Computed values

compound  symmetry  method  volume per atom [Å3/atom]  observed
InPd₂  No. 62  DFT (PBEsol)  16.2  -
SnInLa₂Ca₂Ge₄  No. 10  DFT (r2SCAN)  25.5  -
Ga₂SeS₄  No. 87  hybrid DFT (HSE06)  22.5  -
ordered In₀.₅Ga₀.₅SeTe  No. 1  DFT (PBEsol)  28.2  -
ordered TiSi₀.₅Ge₁.₅  No. 5  PET-MAD-S 1.6 (machine-learned potential)  15.4  -
Zn2SiF8  C2/m  DFT (PBEsol)  10.9  -
HfTi2Te2Se4  C2/c  rev-vdW-DF2  24.5  -
FeScGe  No. 139  DFT (PBEsol)  15.6  -
TiTe  No. 187  hybrid DFT (HSE06)  20.6  TiTe (P63/mmc): volume 20.34 Å³/atom (diffraction)
SnZrS₄  No. 4  hybrid DFT (HSE06)  21.7  -
Al₆CuNiPt₂  No. 156  DFT (r2SCAN)  15.1  -
Ca3SiO4Br2  P-1  DFT (PBEsol)  17.5  -